Simulation summary

crystal  symmetry  case  method  remark  result  experiment
SrAl2Te2Se2  Pnc2  -  hybrid DFT (HSE06)  -  calculated band gap 2.98 eV  -
ordered Sc0.5Al0.5N  R3m  +3% equibiaxial strain in (0001)  BEEF-vdW  -  energy relative to the unstrained cell 20.98 meV/atom; mean in-plane stress, positive in tension 8.513 GPa  -
InAu2ZnAl  P3m1  -  hybrid DFT (HSE06)  -  volume 19.3 Å³/atom  -
delafossite PtCoO2  -  +1.2% equibiaxial strain in (0001)  DFT-PBEsol  without LO-TO splitting  top optical phonon 709 cm-1  unstrained PtCoO2 (delafossite, R-3m): highest zone-centre phonon = 728 cm⁻¹ (A1g, highest of Raman-active modes only, Raman scattering)
Nb3CoAl3Ge2  P-62m  -  WC  -  density of states within about 0.2 eV of the Fermi level 0.428 states/eV per atom  -
LaRuRh  Imma  -  DFT-PBEsol  -  volume 18.3 Å³/atom  -
CaCd3  Pm-3m  at the lattice parameters of CaIn3  hybrid DFT (HSE06)  -  density of states within about 0.2 eV of the Fermi level 0.479 states/eV per atom; mean Fermi velocity 9.058 10⁵ m/s  -
NaHf2N3  P-3m1  -0.5% equibiaxial strain in (0001)  DFT-PBEsol  -  energy relative to the unstrained cell 1.077 meV/atom; mean in-plane stress, positive in tension -2.449 GPa  -
KO4Cl  I-42m  -  hybrid DFT (HSE06)  -  calculated smallest direct gap 8.029 eV  KO4Cl (Pnma): band gap = 6.0 eV (approximate value)
PdCuAl2  P4/mmm  -  PET-OMAD-S (machine-learned potential)  -  lowest optical phonon at the zone centre (negative if imaginary) 82.43 cm⁻¹  -
ZrTiZn  P4/nmm  -  PBEsol+DMFT  -  largest lasting moment of a d shell in the paramagnet 0.177 μB; largest instantaneous moment of a d shell 1.699 μB; mass enhancement of the quasiparticles 1.087  -
Rb4HI3  Cmmm  -  hybrid DFT (HSE06)  -  calculated band gap 4.20 eV  -
ScCd2  P6/mmm  -  DFT-PBEsol  -  resistivity times mean free path, ρλ (mean over directions) 10.24 10⁻¹⁶ Ω m²; resistivity times mean free path, ρλ (in the basal plane) 13.87 10⁻¹⁶ Ω m²; resistivity times mean free path, ρλ (along c) 6.718 10⁻¹⁶ Ω m²; Poisson's ratio (Hill average) 0.274; longitudinal speed of sound in a polycrystal 4.176 km/s; transverse speed of sound in a polycrystal 2.332 km/s  -
CaMgSe2  C2/m  -  MACE-MPA-0 (machine-learned potential)  doubtful: the cell and its end members may not have kept one structure  energy of mixing from MgSe and CaSe in the P63mc structure 46.31 meV/atom  -
Sr3Al2MoO9  P-3m1  -  DFT-PBEsol  -  elastic constant C33 340.3 GPa; elastic constant C44 95.57 GPa; Poisson's ratio (Hill average) 0.242; longitudinal speed of sound in a polycrystal 7.542 km/s; transverse speed of sound in a polycrystal 4.400 km/s; elastic Debye temperature 648.9 K  -
AlAs  P42/mnm  -  DFT (r2SCAN)  without LO-TO splitting  top optical phonon 378 cm-1  AlAs (zinc blende, F-43m): highest zone-centre phonon = 363 cm⁻¹ (Raman)